First-principles data

InGaS2 (R3m), neutral O interstitial, 28-atom cell by PBE+D3(BJ) -> largest shift of a host atom 0.553 Å
GeSiO4(010) slab (#14), slab thickness = 8.7 Å by HSE06@PBE -> ionization potential 9.80 eV
β-Zn2BaAs2(101) slab (#139), slab thickness = 11.7 Å by AM05 -> ionization potential 4.24 eV
Co4Fe(110) slab (#139), slab thickness = 7.1 Å by SevenNet-0 (machine-learned potential) -> surface energy 2.28 J/m2
TaCrO4(100) slab (#31), slab thickness = 9.1 Å by PBEsol -> magnetic moment 0.50 μB/atom
Au (Fm-3m), neutral Au vacancy, 27-atom cell, from the pure elements by MACE-MPA-0 (machine-learned potential) -> formation energy 0.45 eV [lab value: Au (Fm-3m): vacancy formation energy 1 eV (average of experimental values)]
layered hexagonal AlN, neutral N self-interstitial, 48-atom host supercell by PBE+rVV10L -> net spin moment of the cell 1 μB, largest spin moment on one atom 0.246 μB
Al5Ni2 (#166) by PBE -> density of states within about 0.2 eV of the Fermi level 0.426 states/eV per atom
Al5AgTa2 (#123), neutral Ta antisite on the Al site (next to 8 Al and 4 Ta), 32-atom host supercell by r²SCAN -> mean outward shift of the defect site's first shell of neighbours 0.024 Å, largest shift of a host atom 0.075 Å
CoNiSbI (P3m1), (11-20) surface, 3.9 Å film by PET-OMat-S (machine-learned potential) -> surface energy 0.29 J/m2
BiSbSeTe2, sheet by PBE (remark: doubtful) -> ionization potential 5.23 eV
GaRu2P(100) slab (#4), slab thickness = 14.3 Å by PET-MAD-S 1.6 (machine-learned potential) -> surface energy 2.23 J/m2
Nb3Ta2CN4(110) slab (#139), slab thickness = 4.4 Å by PBEsol -> work function 3.41 eV
Li2AgNaH8N4 (#5) by revPBE (remark: doubtful: it includes the strain energy of another functional's geometry) -> formation energy -0.22 eV/atom
Al2Ga3InN6 (#115), Hg incorporated on the In sublattice, 1 out of 4 by revPBE (remark: doubtful: it includes the strain energy of another functional's geometry) -> substitution energy 1.90 eV
SnPS3 (R-3), sheet, 2 layers by HSE06@PBE -> electron affinity 3.86 eV
4H-SiC(10-10) slab, 8.0 Å film with H-terminated surfaces by HSE06@PBE -> calculated band gap 3.77 eV [lab value: bulk SiC (4H, P63mc): band gap 3.23 eV (indirect)]
L12 La3In (Pm-3m), (111) surface, 14.7 Å film by r²SCAN -> surface energy 0.77 J/m2
Sn2CdTe3 (#164), neutral Cd self-interstitial, 24-atom host supercell by r²SCAN -> density of states within about 0.4 eV of the Fermi level 0.220 states/eV per atom
BiSnSbTe4 (#11), 2D sheet, 2-layer stack by r²SCAN+rVV10 -> electron affinity 4.31 eV
Hg2Mg(110) slab (#139), slab thickness = 13.8 Å by PBE -> density of states within about 0.2 eV of the Fermi level 0.345 states/eV per atom
GeP (#12), Si incorporated on the Ge sublattice (site 3 of 3), 1 out of 18 by HSE06@PBE -> calculated widest gap near the Fermi level 0.755 eV, calculated gap between filled and empty levels 0.755 eV [lab value: undoped GeP (C2/m): band gap 0.9 eV]
rock-salt YAs(001) slab, slab thickness = 8.7 Å by PET-OMAD-S (machine-learned potential) -> surface energy 0.77 J/m2
PtSn3Se4S4 (#12) by PET-OMat-S (machine-learned potential) -> bulk modulus 36 GPa
ZrN (I4/mmm), V substituting for Zr, under +3% of biaxial strain in the (001) plane, 1 in 16 by SevenNet-0 (machine-learned potential) -> substitution energy 2.45 eV
HgCd2STe2 (#44) by PBEsol -> lowest optical phonon at the zone centre (negative if imaginary) 22.68 cm⁻¹
WTaSe3Te (P3m1), neutral Te interstitial, 24-atom cell by vdW-DF-cx -> density of states within about 0.4 eV of the Fermi level 0.288 states/eV per atom
zinc-blende AlP(110) slab (#216), slab thickness = 3.9 Å by r²SCAN+D3(BJ) -> electron affinity 3.70 eV
VNbO5(010) slab (#8), slab thickness = 5.5 Å by r²SCAN -> calculated band gap 2.16 eV
Pt2LaSi (#166), neutral Si vacancy, pure-element reservoirs, 32-atom supercell by PET-OMAD-S (machine-learned potential) -> formation energy 2.51 eV
ZrHf2S2Se4 (#8), 2D sheet, 1L by HSE06 -> calculated band gap 1.49 eV
Pt2GeSi (P21), (001) surface, 16.3 Å film by PBEsol -> density of states within about 0.2 eV of the Fermi level 0.310 states/eV per atom